compound; symmetry; system; theory; remark; result; experiment
FeSc₃O; Pm-3m, cubic; -1.5% (111) biaxial strain; r²SCAN+rVV10; -; net magnetic moment μ 0.23 μB/atom; -
Ti3Cu; Pm-3n; -; HISS+SOC; without LO-TO splitting; highest phonon wavenumber at q = 0 (without LO–TO splitting) 302 cm⁻¹; -
15R-ZnS; -; +4.5% (0001) biaxial strain; DFT (r2SCAN); doubtful: a label or description may not fit the structure that was computed; "a-axis lattice constant 3.978 Å; c 45.61 Å"; unstrained ZnS (15-layer polytype, R3m): a = 3.83, c = 46.88 Å (single crystal, single-crystal X-ray diffraction)
Fe₃WSi₂; P4/mmm, tetragonal; -; MS-B86bl; -; atomic volume 11.1 Å^3/atom; -
WCs₂O₂S₂; C2/c, monoclinic; (001) in-plane biaxial strain of -2.25%, no out-of-plane cell relaxation; DFT (r2SCAN); -; "E_strain 4.129 meV per atom; mean biaxial stress (tension positive) -1.080 GPa"; -
SnCaK₂GeS₄; Cm, monoclinic; -; DFT-PBEsol; doubtful; hole eff. mass (directional harmonic avg.) 0.441 m₀; -
CsRbSn2Br6; R32; -; MS0; -; hole eff. mass (directional harmonic avg.) 0.098 m₀; -
Sc₆AsP₂Se₃; C2/m, monoclinic; -; DFT (r2SCAN); -; "average distance between As and its 6 nearest neighbours 2.743 Å; average distance between P and its 6 nearest neighbours 2.684 Å"; -
AuPt₂Hf; I4/mmm, tetragonal; -; hybrid DFT (HSE06); -; "density of states N(E) averaged over approximately E_F ± 0.2 eV 0.234 states/eV per atom; ⟨v_F⟩ 8.298 10⁵ m/s; G_H 94.07 GPa; Young's modulus (Voigt–Reuss–Hill average) 247.0 GPa; elastic stiffness coefficient c11 295.3 GPa; elastic stiffness coefficient c12 180.8 GPa"; -
Hf2VN3; Immm; -; DFT (r2SCAN); -; net magnetic moment μ 0.36 μB/atom; -
RuNb₃TaN₅; P3m1, trigonal; -; PET-OMat-S (machine-learned potential); -; lowest optical phonon frequency at Γ (imaginary shown as negative) -179.0 cm⁻¹; -
Y2ZnIn; P4/mmm; -1.2% uniaxial strain along [001]; LAK; -; "density of states N(E) averaged over approximately E_F ± 0.2 eV 0.605 states/eV per atom; ⟨v_F⟩ 4.002 10⁵ m/s; E_strain 0.766 meV per atom; uniaxial stress (tension positive) -0.660 GPa"; -